{"formula": "A15 V3Ir", "sg": "Pm-3n", "xc": "DFT-LDA", "remark": "doubtful", "average DOS within approximately ±0.2 eV of the Fermi level [states/eV per atom]": 0.718}
{"formula": "PdAu5", "sg": "R32", "xc": "GGA-PBEsol", "average DOS within approximately ±0.2 eV of the Fermi level [states/eV per atom]": 0.315, "ħω_p (directional average) [eV]": 7.590, "basal-plane Drude plasma energy ħω_p [eV]": 7.847, "bare c-axis plasma frequency ωp,c [eV]": 7.048, "ρ × λ (directional average) [10⁻¹⁶ Ω m²]": 9.123, "bulk resistivity × MFP, basal plane [10⁻¹⁶ Ω m²]": 8.614}
{"formula": "Zn3V", "sg": "Pm-3m", "case": "pressure: 2 GPa", "xc": "DFT-LDA", "average DOS within approximately ±0.2 eV of the Fermi level [states/eV per atom]": 0.445, "mean carrier speed at the Fermi energy [10⁵ m/s]": 3.887}
{"formula": "TlCu2S2", "sg": "I4/mmm", "xc": "SCAN", "average DOS within approximately ±0.2 eV of the Fermi level [states/eV per atom]": 0.521}
{"formula": "δ-TiH2", "xc": "GGA-PBEsol", "average DOS within approximately ±0.2 eV of the Fermi level [states/eV per atom]": 0.564, "mean carrier speed at the Fermi energy [10⁵ m/s]": 1.929, "ħω_p (directional average) [eV]": 2.954, "ρ × λ (directional average) [10⁻¹⁶ Ω m²]": 10.63}
{"formula": "Ti2RuAl5", "sg": "P4/mmm", "xc": "r2SCAN meta-GGA", "average DOS within approximately ±0.2 eV of the Fermi level [states/eV per atom]": 0.799}
{"formula": "CsCl-type RuSc", "xc": "GGA-PBEsol", "average DOS within approximately ±0.2 eV of the Fermi level [states/eV per atom]": 0.902, "mean carrier speed at the Fermi energy [10⁵ m/s]": 5.299, "GH [GPa]": 57.40, "E_VRH [GPa]": 153.5, "c11 [GPa]": 257.0, "c12 [GPa]": 106.7, "experimental value": "Young's modulus = 155 GPa (B2)"}
{"formula": "β-brass (CuZn)", "sg": "Pm-3m", "xc": "rVV10", "average DOS within approximately ±0.2 eV of the Fermi level [states/eV per atom]": 0.254, "mean carrier speed at the Fermi energy [10⁵ m/s]": 12.89, "ħω_p (directional average) [eV]": 9.604, "ρ × λ (directional average) [10⁻¹⁶ Ω m²]": 7.260}
{"formula": "AlB2-type NbB2", "sg": "P6/mmm", "case": "at 8 GPa", "xc": "LAK", "average DOS within approximately ±0.2 eV of the Fermi level [states/eV per atom]": 0.327, "mean carrier speed at the Fermi energy [10⁵ m/s]": 8.690}
{"formula": "AlB2-type ScB2", "sg": "P6/mmm", "case": "under +1.5% shear between [11-20] and [0001]", "xc": "WC", "average DOS within approximately ±0.2 eV of the Fermi level [states/eV per atom]": 0.304, "mean carrier speed at the Fermi energy [10⁵ m/s]": 6.058, "strain energy per atom [meV atom⁻¹]": 1.308, "shear stress σs [GPa]": 2.820}
{"formula": "CaSr2N2", "sg": "I4/mmm", "xc": "GGA-PBEsol", "average DOS within approximately ±0.2 eV of the Fermi level [states/eV per atom]": 0.667}
{"formula": "MoVSi", "sg": "F-43m", "case": "fixed VCoSi cell", "xc": "GGA-PBE", "average DOS within approximately ±0.2 eV of the Fermi level [states/eV per atom]": 0.623, "mean carrier speed at the Fermi energy [10⁵ m/s]": 3.876, "spin polarization around the Fermi energy [%]": 27.18, "largest atomic spin magnetic moment [Bohr magnetons]": 1.228}
{"formula": "L12 TiZn3", "sg": "Pm-3m", "xc": "LAK", "average DOS within approximately ±0.2 eV of the Fermi level [states/eV per atom]": 0.741, "mean carrier speed at the Fermi energy [10⁵ m/s]": 3.881}
{"formula": "SnAgMg", "sg": "F-43m", "xc": "GGA-PBEsol", "average DOS within approximately ±0.2 eV of the Fermi level [states/eV per atom]": 0.349, "mean carrier speed at the Fermi energy [10⁵ m/s]": 10.03, "GH [GPa]": 24.53, "E_VRH [GPa]": 65.32, "c11 [GPa]": 89.26, "c12 [GPa]": 52.36}
{"formula": "Co2IrTa", "sg": "P4/mmm", "xc": "GGA-PBEsol", "average DOS within approximately ±0.2 eV of the Fermi level [states/eV per atom]": 0.812, "mean carrier speed at the Fermi energy [10⁵ m/s]": 3.121, "GH [GPa]": 164.1, "E_VRH [GPa]": 416.0, "c11 [GPa]": 462.5, "c12 [GPa]": 255.7}
{"formula": "HfTiWC2", "sg": "R3m", "xc": "GGA-PBEsol", "average DOS within approximately ±0.2 eV of the Fermi level [states/eV per atom]": 0.330}
{"formula": "Al3Cu2", "sg": "P-3m1", "xc": "r2SCAN meta-GGA", "average DOS within approximately ±0.2 eV of the Fermi level [states/eV per atom]": 0.207}
{"formula": "Al3Ta", "sg": "Cmmm", "case": "fixed TaW3 cell", "xc": "GGA-PBEsol", "average DOS within approximately ±0.2 eV of the Fermi level [states/eV per atom]": 0.475, "mean carrier speed at the Fermi energy [10⁵ m/s]": 6.487, "ħω_p (directional average) [eV]": 6.421, "ρ × λ (directional average) [10⁻¹⁶ Ω m²]": 9.158}
{"formula": "alpha-YC2", "xc": "GGA-PBE", "average DOS within approximately ±0.2 eV of the Fermi level [states/eV per atom]": 0.263, "mean carrier speed at the Fermi energy [10⁵ m/s]": 9.193}
{"formula": "Nb", "sg": "Im-3m", "case": "(001) biaxial strain, ε∥ = +1.5%, ε⊥ = 0", "xc": "DFT-LDA", "average DOS within approximately ±0.2 eV of the Fermi level [states/eV per atom]": 1.514, "mean carrier speed at the Fermi energy [10⁵ m/s]": 5.610, "average in-plane stress (tensile positive) [GPa]": 6.095}
{"formula": "Al", "sg": "Fm-3m", "case": "pressure: 9 GPa", "xc": "GGA-PBEsol", "average DOS within approximately ±0.2 eV of the Fermi level [states/eV per atom]": 0.364, "mean carrier speed at the Fermi energy [10⁵ m/s]": 14.62, "ħω_p (directional average) [eV]": 12.34, "ρ × λ (directional average) [10⁻¹⁶ Ω m²]": 5.129, "experimental value": "Al (Fm-3m) at ambient pressure: plasma energy = 14.76 eV (Drude fit to measurements, epsilon infinity taken as 1), product of resistivity and mean free path = 7.6 10⁻¹⁶ Ω m² (single crystal, by Fuchs' model, residual resistivity against thickness)"}
{"formula": "CSi3", "sg": "P-4m2", "xc": "GGA-PBE", "remark": "doubtful", "average DOS within approximately ±0.2 eV of the Fermi level [states/eV per atom]": 0.118}
{"formula": "ZnNi3N", "sg": "Pm-3m", "xc": "GGA-PBE", "average DOS within approximately ±0.2 eV of the Fermi level [states/eV per atom]": 0.630}
{"formula": "AlRu", "sg": "Pm-3m", "case": "fixed NiAl cell", "xc": "GGA-PBEsol", "average DOS within approximately ±0.2 eV of the Fermi level [states/eV per atom]": 0.654, "mean carrier speed at the Fermi energy [10⁵ m/s]": 6.534, "GH [GPa]": 166.2, "E_VRH [GPa]": 431.9, "c11 [GPa]": 530.6, "c12 [GPa]": 272.6, "experimental value": "unstrained AlRu (Pm-3m): shear modulus = 106 GPa (polycrystal, experimental column of Table 8); unstrained AlRu (B2, Pm-3m): Young's modulus = 267 GPa"}
{"formula": "Ta2CSi", "sg": "Pmm2", "xc": "GGA-PBE", "average DOS within approximately ±0.2 eV of the Fermi level [states/eV per atom]": 0.564, "mean carrier speed at the Fermi energy [10⁵ m/s]": 3.244}
{"formula": "RuNbSi", "sg": "F-43m", "xc": "DFT-LDA", "average DOS within approximately ±0.2 eV of the Fermi level [states/eV per atom]": 1.181, "mean carrier speed at the Fermi energy [10⁵ m/s]": 3.298, "GH [GPa]": 57.33, "E_VRH [GPa]": 157.4, "c11 [GPa]": 264.2, "c12 [GPa]": 177.9}
{"formula": "rock-salt ScS", "sg": "Fm-3m", "xc": "GGA-PBEsol", "average DOS within approximately ±0.2 eV of the Fermi level [states/eV per atom]": 0.505, "mean carrier speed at the Fermi energy [10⁵ m/s]": 7.534, "GH [GPa]": 58.56, "E_VRH [GPa]": 149.4, "c11 [GPa]": 269.9, "c12 [GPa]": 31.34}
{"formula": "TiZr2N", "sg": "P63/mmc", "case": "fixed Zr2InN cell", "xc": "TPSS", "average DOS within approximately ±0.2 eV of the Fermi level [states/eV per atom]": 0.927}
{"formula": "fluorite-type LaH2", "sg": "Fm-3m", "case": "-1.5% biaxial strain in the (001) plane", "xc": "WC", "average DOS within approximately ±0.2 eV of the Fermi level [states/eV per atom]": 0.316, "mean carrier speed at the Fermi energy [10⁵ m/s]": 5.108}
{"formula": "RuPdGe", "sg": "F-43m", "xc": "rVV10", "average DOS within approximately ±0.2 eV of the Fermi level [states/eV per atom]": 0.838, "mean carrier speed at the Fermi energy [10⁵ m/s]": 4.437}
{"formula": "α-Ti", "case": "(0001) biaxial strain, ε = -1.6%", "xc": "AM05", "average DOS within approximately ±0.2 eV of the Fermi level [states/eV per atom]": 1.071, "mean carrier speed at the Fermi energy [10⁵ m/s]": 2.719, "ħω_p (directional average) [eV]": 3.855, "basal-plane Drude plasma energy ħω_p [eV]": 3.740, "bare c-axis plasma frequency ωp,c [eV]": 4.076, "ρ × λ (directional average) [10⁻¹⁶ Ω m²]": 11.57, "experimental value": "unstrained Ti (P63/mmc): plasma energy = 2.52 eV (Drude fit by eye to infrared optical constants)"}
{"formula": "RuWTiC", "sg": "P-6m2", "xc": "LAK", "average DOS within approximately ±0.2 eV of the Fermi level [states/eV per atom]": 0.469}